{"formula": "Y₃ScO₆", "sg": "R3̄", "xc": "AM05", "theoretical smallest direct gap [eV]": 4.670}
{"formula": "orthorhombic BaSi2", "sg": "Pnma", "case": "+1.5% biaxial strain in the (010) plane", "xc": "B1WC", "theoretical smallest direct gap [eV]": 1.718, "experimental value": "BaSi2 (Pnma): smallest direct gap 1.39 eV (film, 500 nm, 295 K, direct absorption edge from photocurrent spectrum)"}
{"formula": "ZrSn₂S₂Se₄", "sg": "Cm", "case": "1 GPa", "xc": "ωB97X", "theoretical smallest direct gap [eV]": 5.790}
{"formula": "Rb₂MgBr₂Cl₂", "sg": "I4/mmm", "xc": "r2SCAN+SOC", "theoretical smallest direct gap [eV]": 5.036}